Simulation summary

formula; symmetry; case; expt.; theory; remark; result
tetragonal Pd4Fe7PtCo4Ni4; I4mm; -; -; r2SCAN; doubtful: it includes the strain energy of another functional's geometry; ΔH_mix relative to PdFe2CoNi (P4mm) and PdPt2CoNi (P4mm) -29.10 meV atom⁻¹
trigonal dizirconium carbide (Zr2C); P-3m1; neutral C-site vacancy (V_C), 27-atom cell, C-rich; -; SevenNet-0 (machine-learned potential); -; formation energy E_f 2.08 eV
tetragonal Cs4O5At; I4; neutral O-site vacancy (V_O) (site 2 of 2), 30-atom cell; -; HSE06; doubtful: the average over energy may be far from the value at the Fermi level itself, and can even change the other way; density of states within about 0.4 eV of the Fermi energy 0.187 states/eV per atom
rhombohedral LaNiCuGa; R3m; -; -; HSE06; doubtful: it includes the strain energy of another functional's geometry; ΔEf -0.45 eV/atom
D022 vanadium trialuminide; I4/mmm; As-on-vanadium substitution (As_V), 1 in 9; -; PBEsol; -; ΔE_sub 2.75 eV
rutile GeO2; P42/mnm; Be substituting for Ge, 1 in 8; -; PBEsol; doubtful; ΔE_sub 2.79 eV
tetragonal distrontium stannate (Sr2SnO4); P42/ncm; Re-on-Sr substitution (Re_Sr), 1 in 8; undoped Sr2SnO4 (Cmce): optical gap 4.6 eV (roughly, at an unstated temperature, by optical absorption); PBEsol0; -; "computed largest spacing between adjacent energy levels near the Fermi level 2.571 eV; computed ε(lowest unoccupied) − ε(highest occupied) 2.571 eV; total magnetization of the cell 3 μ_B; highest spin magnetic moment among all atomic sites 2.597 μ_B"
rhombohedral MgCd5ZnTe7; R3m; neutral Te-site vacancy (V_Te) (site 7 of 7), 42-atom cell; -; HSE06; -; "mean outward relaxation of the nearest neighbours around the defect -0.402 Å; largest host-atom relaxation distance 0.819 Å"
monoclinic NbNi2Te2Se; P21/m; 2D form, 1 layer; -; HSE03+SOC; -; computed electronic band gap 0.00 eV
A15 trimolybdenum silicide; Pm-3n; -; -; r2SCAN; -; density of states within about 0.4 eV of the Fermi energy 0.463 states/eV per atom
Ti3Sn; -; film, in (110) orientation,, about 10 Å thick; -; LDA; -; computed electronic band gap 0.00 eV
tetragonal Pt5PbP; P4/mmm; -; -; HSE06; -; computed electronic band gap 0.00 eV